First-principles data

B2 AlNi (Pm-3m), +4.5% biaxial strain in the (111) plane
functional: EAM (force field)
remark: without LO-TO splitting
highest optical phonon frequency at Γ: 341 cm^-1

AsIn2P (#115), ε_biax = +2.25% in the (001) plane, all other strains zero
functional: DFT-PBEsol
remark: without LO-TO splitting
highest optical phonon frequency at Γ: 278 cm^-1

AlGa3N4 (#156), uniaxial [0001] strain of -1%
functional: DFT-PBE
remark: without LO-TO splitting
highest optical phonon frequency at Γ: 749 cm^-1

AlGaInN3 (#44)
functional: MACE-MPA-0 (machine-learned potential)
remark: without LO-TO splitting
highest optical phonon frequency at Γ: 579 cm^-1

B2NP (#156)
functional: PET-OMat-S (machine-learned potential)
remark: without LO-TO splitting
highest optical phonon frequency at Γ: 954 cm^-1

magnesium titanium trioxide (MgTiO3) (#140)
functional: DFT (LDA)
remark: without LO-TO splitting
highest optical phonon frequency at Γ: 902 cm^-1
observed: MgTiO3 (R-3): highest zone-centre phonon 714 cm⁻¹ (powder, 293 K, Raman spectroscopy)

CrMoO6 (#99)
functional: DFT-PBE
remark: without LO-TO splitting
highest optical phonon frequency at Γ: 1027 cm^-1

GaInSb2 (#156)
functional: DFT-PBEsol
remark: without LO-TO splitting
highest optical phonon frequency at Γ: 209 cm^-1

marcasite-type ruthenium diantimonide (#58), -2% isotropic strain within the (001) plane
functional: PET-OMat-S+D3(BJ) (machine-learned potential)
remark: without LO-TO splitting
highest optical phonon frequency at Γ: 272 cm^-1

Co3Mo3Ta2 (#38)
functional: PET-OMat-S (machine-learned potential)
remark: without LO-TO splitting
highest optical phonon frequency at Γ: 246 cm^-1

MnO4Ti (#65)
functional: SevenNet-0 (machine-learned potential)
remark: without LO-TO splitting
highest optical phonon frequency at Γ: 696 cm^-1

anhydrous calcium sulfate (CaSO4) (#216), uniaxially strained by +1% along [001], zero transverse strain
functional: MACE-MPA-0+D3(BJ) (machine-learned potential)
remark: without LO-TO splitting
highest optical phonon frequency at Γ: 1059 cm^-1
observed: unstrained CaSO4 (Cmcm): highest zone-centre phonon 1160 cm⁻¹ (Raman)